Within PBE0@PBE, the (001) face of yttrium niobate in P2/c, no. 13 (8.0 Å thin film) is found to have a calculated energy band gap of 6.26 eV. In experiments on bulk YNbO4 (C2/c), the band gap is 4.4 eV (transmittance). The (001) face of orthorhombic calcium titanate (10.7 Å thin film) was studied in HSE06, where its calculated energy band gap equals 4.31 eV. In the lab, bulk CaTiO3 (perovskite, Pnma) shows a band gap of 3.56 eV.